Calculations on Hf1 Se8 Ti1 Zr2 in Pmm2 with rSCAN yield a magnetic moment per atom of 0.07 μ_B/atom.
Experimentally, Sn (I41/amd) has a volume of 27.05 Å³/atom (diffraction). Calculations on beta-Sn in I41/amd with DFT-r2SCAN yield an atomic volume of 27.4 Å3/atom.